According to LDA, BiVN2F2 (Cmmm) has a calculated band gap of 0.00 eV. At the PW91 level, hexagonal Ga₃N₂As (P6₃mc) (same cell size and shape as Ga₃N₂P) shows a calculated band gap of 0.00 eV. According to HSE, natisite-type TiLi₂GeO₅ has a calculated band gap of 5.50 eV. At the MS2 level, Ag2Li4BiSb (P4/nmm) (+1% uniaxial strain along [100]) shows a calculated band gap of 0.00 eV. At the GGA-PBE level, rhombohedral ordered LiCl₀.₅I₀.₅ (R-3m) (-2.4% isotropic strain within the (10-10) plane) shows a calculated band gap of 3.36 eV. At the HSE level, hexagonal MnInO₃ (P6₃/mmc) (-2.4% isotropic strain within the (0001) plane) (remark: not the ground state) shows a calculated band gap of 0.00 eV. At the HSEsol level, a free-standing 2D crystal of ordered Sn₀.₅Ge₀.₅Se₂ (isotropic in-plane strain of -2.4%) (remark: doubtful: the step to a band edge, which was taken from another method's bands, may not hold here) shows a calculated band gap of 0.71 eV. At the PBE0@PBE level, orthorhombic RbO₄Cl (Cmcm) shows a calculated band gap of 8.30 eV. According to r²SCAN, trigonal PbSi₅C₅Sn (P3m1) (under an applied pressure of 2 GPa) has a calculated band gap of 0.00 eV. According to GGA-PBE, TiGeO4 (Cmmm) has a calculated band gap of 1.20 eV. According to HSE, monoclinic Al₄Ga₄N₅P₃ (Pm) (-2.25% [001] uniaxial strain) (remark: doubtful: the step to a band edge, which was taken from another method's bands, may not hold here) has a calculated band gap of 0.00 eV. According to GGA-PBE, Y2Li2MgSn (P3m1) (on the lattice of Y2Ag2MgSn) has a calculated band gap of 0.00 eV. At the HSE level, orthorhombic lead hafnate (Amm2) shows a calculated band gap of 3.71 eV. As measured, PbHfO3 (perovskite, Pbam) has a band gap of 3.4 eV (optical measurement). At the PBE0@PBE level, monoclinic As₂SiWO₈ (Pm) (same cell size and shape as Sb₂SiWO₈) shows a calculated band gap of 4.35 eV. At the GW (G0W0@PBE) level, cubic PtTiGe (F-43m) (same cell size and shape as HfPtGe) shows a calculated band gap of 1.09 eV. At the GGA-PBEsol level, monoclinic Al₂GaN₃ (Cm) (same cell size and shape as InAl₂N₃) shows a calculated band gap of 2.39 eV. As measured, Al2GaN3 (alloy, P63mc) has a band gap of 4.87 eV (film, optical transmittance and reflectance).